[r2SCAN+U+rVV10] T′-Pr2CuO4 (I4/mmm, #139): volume = 13.9 Å³/atom; vs experiment: volume 13.69 Å³/atom (diffraction)
[DFT (r2SCAN)] RbCaF3 (Pm-3m): formation energy = -3.72 eV/atom
[DFT (r2SCAN)] Lu6Zr13N20 (R-3m, #166): formation energy = -1.93 eV/atom
[DFT (r2SCAN)] Hf5PbSnB8 (P-6m2, #187): volume = 12.8 Å³/atom
[DFT (r2SCAN)] KTa3Si6N12 (P-62m, #189): shear modulus = 58 GPa, Young's modulus = 148 GPa
[DFT (r2SCAN)] TaMo5N9(205) (Cm, #8): surface energy = 2.20 J/m2
[hybrid DFT (HSE06)] AlZrTaO6 (P321, #150): computed band gap = 5.43 eV
[r2SCAN+rVV10] rock-salt NiO: volume = 8.9 Å³/atom; vs experiment: volume 9.11 Å³/atom (diffraction)